Calculated properties

DFT (LDA) predicts that MgZn4Se5 (magnesium zinc selenide) (space group I-4m2, no. 119) (-3% biaxial strain in the (001) plane) has an atomic volume of 21.9 Å³/atom.
DFT-r2SCAN gives SnGe7 (tin germanide) (space group R3, no. 146) an atomic volume of 22.4 Å³/atom.
PET-MAD-S 1.6 (machine-learned potential) predicts that intermetallic Sr2RuGa (space group R3m, no. 160) has a lowest ω_opt(Γ) (< 0 if imaginary) of 75.38 1/cm.
TASK predicts that ZrO2 (zirconium oxide) (space group P42/nmc, no. 137) (+4.5% shear strain between [100] and [001]) has a calculated electronic band gap of 5.22 eV. Experiment gives unstrained ZrO2 (tetragonal, P42/nmc) a band gap of 5.8 eV.
LAK predicts that SrCo2Ge2 (strontium cobalt germanide) (space group I4/mmm, no. 139) has an atomic volume of 18.0 Å³/atom.
HISS gives AuCuAl2Te4 (gold copper aluminum telluride) (space group I-42m, no. 121) an electron band mass of 0.15 m0.
Hartree-Fock predicts that As2O3 (space group P31c) has an atomic volume of 18.1 Å³/atom. In the lab, As2O3 (P21/c) shows a volume of 16.56 Å³/atom (diffraction).
DFT-r2SCAN gives intermetallic CaScCu2Sn2 (space group P-3m1, no. 164) an atomic volume of 21.2 Å³/atom.
DFT-HSE06 gives intermetallic NbW2Au3 (space group P4/mmm, no. 123) a calculated electronic band gap of 0.00 eV.
DFT-PBEsol gives SnSi7C2Ge6 (space group Imm2, no. 44) an atomic volume of 18.8 Å³/atom.
DFT-r2SCAN gives LaNi3Cu2 (space group P6/mmm) a formation energy of -0.22 eV/atom. In experiments on it, the formation enthalpy is -128.3 kJ/mol, or -0.2216 eV/atom (298 K).
DFT-PBEsol predicts that intermetallic Nb3V2Fe (space group P2/m, no. 10) has an a-axis length of 4.367 Å, a length of lattice vector b of 3.079 Å, a length of lattice vector c of 6.904 Å, a D_calc of 8.230 g cm⁻³, a mean NN distance of 2.647 Å and a mean Fe–neighbor distance (8 nearest neighbors) of 2.653 Å.
DFT-HSE06 gives intermetallic RuZnGa2 (space group P4/mmm, no. 123) a density of electronic states g(E) within roughly 0.2 eV on either side of the Fermi level of 0.391 states/eV per atom and an average Fermi velocity of 6.497 10⁵ m/s.
HSE06+BSE predicts that Mg5ZnO6 (magnesium zinc oxide) (space group P-6m2, no. 187) has a binding energy of the lowest zero-momentum exciton of 0.812 eV, an excitation energy of the lowest-lying bright excitonic state of 3.773 eV, a photon energy at which the absorption coefficient reaches 10 μm⁻¹ of 3.650 eV, a R at 589 nm of 8.212 % and an index of refraction n for 589 nm light of 1.803.
EAM (force field) predicts that intermetallic CoPt2Ni (space group P2/m, no. 10) (+2.4% biaxial strain in the (001) plane) has a lowest ω_opt(Γ) (< 0 if imaginary) of 77.32 1/cm.
DFT-r2SCAN predicts that V5Fe (space group Cmmm) has a density of electronic states g(E) within roughly 0.2 eV on either side of the Fermi level of 0.974 states/eV per atom.